We ran r²SCAN on Au1 Ga1 O5 Pd2 in #12 and found that its ΔHf is -0.9 eV atom⁻¹.

We ran r²SCAN+rVV10 on ZnBe2S3 in P61 and found that its volumetric mass density is 3.13 g cm⁻³, its energy above the convex hull of competing phases is 23 meV atom⁻¹ and its atomisation energy per atom is 4.24 eV atom⁻¹.

When Ba1 O16 V6 in #8 is calculated with r²SCAN+U, the cell volume per atom is 18 Å³ per atom.

We ran r²SCAN+rVV10 on At1 Li1 in #186 and found that its volumetric mass density is 5.09 g cm⁻³ and its energy above the convex hull of competing phases is 10 meV atom⁻¹.

When Au7Sn2C in P-1 is calculated with r²SCAN, the volumetric mass density is 14.12 g cm⁻³ and the total DOS at the Fermi energy is 0.27 per eV per atom.

We ran r²SCAN on Ba2Ru2ZnSb4 in P-4m2 and found that its cell volume per atom is 27 Å³ per atom.

We ran r²SCAN on the (121) surface of BeAl2O4 in Pnma and found that its surface energy σ is 2.0 J/m².

We ran r²SCAN+rVV10 on Nb1 Pd1 S3 in #12 and found that its volumetric mass density is 4.92 g cm⁻³, its energy above the convex hull of competing phases is 72 meV atom⁻¹, its atomisation energy per atom is 4.95 eV atom⁻¹ and its total DOS at the Fermi energy is 0.38 per eV per atom.

We ran r²SCAN on B2 ScAl in #221 and found that its total magnetic moment per atom is 0.0 μB/atom.

We ran r²SCAN+rVV10 on Ni3RuSb3 in Cmcm (remark: the magnetic order is undecided) and found that its total magnetic moment per atom is 0.1 μB/atom.

We ran r²SCAN on Mg5 O6 Ti1 in #164 and found that its volumetric mass density is 3.90 g cm⁻³, its energy above the convex hull of competing phases is 59 meV atom⁻¹ and its atomisation energy per atom is 5.41 eV atom⁻¹.

We ran r²SCAN on Hf1 Si1 Y2 in #127 and found that its theoretical bandgap energy is 0.0 eV.

When the (100) surface of TaMoO4 in I41md is calculated with r²SCAN, the surface energy σ is 1.1 J/m².

We ran r²SCAN on TiMn2 in P63/mmc and found that its elastic shear modulus is 93 GPa and its Young modulus is 206 GPa. Experiment gives it a Young's modulus of 217 GPa (micro-indentation at room temperature).

When Bi1 Ga1 in #58 is calculated with r²SCAN+rVV10 (remark: with spin-orbit coupling), the energy above the convex hull of competing phases is 88 meV atom⁻¹.

When Mg1 Mn2 Ti4(11-20) in #166 is calculated with r²SCAN, the vacuum work function is 4.1 eV.

When the (201) surface of Sc3HfH8 in Cmmm is calculated with r²SCAN, the vacuum work function is 3.1 eV.

When Ge1 Lu1 V1 in #139 is calculated with GGA-PBEsol, the elastic shear modulus is 43 GPa and the Young modulus is 115 GPa.

When Cu3 Se5 W1 in #149 is calculated with r²SCAN+rVV10, the cell volume per atom is 21 Å³ per atom.

We ran r²SCAN+rVV10 on Ir2 O1 S3 in #160 and found that its volumetric mass density is 8.67 g cm⁻³, its energy above the convex hull of competing phases is 207 meV atom⁻¹ and its atomisation energy per atom is 5.00 eV atom⁻¹.

When CrVF8 in P21/c is calculated with r²SCAN+U+rVV10, the volumetric mass density is 3.27 g cm⁻³ and the energy above the convex hull of competing phases is 7 meV atom⁻¹.

We ran HSE on Na2 O6 Os1 Sn1 in #14 and found that its theoretical Eg (direct) is 1.09 eV.

We ran r²SCAN on O4 Pt1 Si1 in #147 and found that its ΔHf is -1.8 eV atom⁻¹.

We ran r²SCAN on Ge1 Si3 in #20 and found that its cell volume per atom is 21 Å³ per atom.